Computed values

[PBE+U] ferroelectric orthorhombic ZrO2: calculated band gap = 3.81 eV; vs measured: ZrO2 (phase not stated): band gap 5.8 eV (indirect)
[GGA-PBEsol] 3R beta-CuCNS in R3m: volume = 16.6 Å³/atom; vs measured: CuCNS (Pbca): volume 16.53 Å³/atom (diffraction)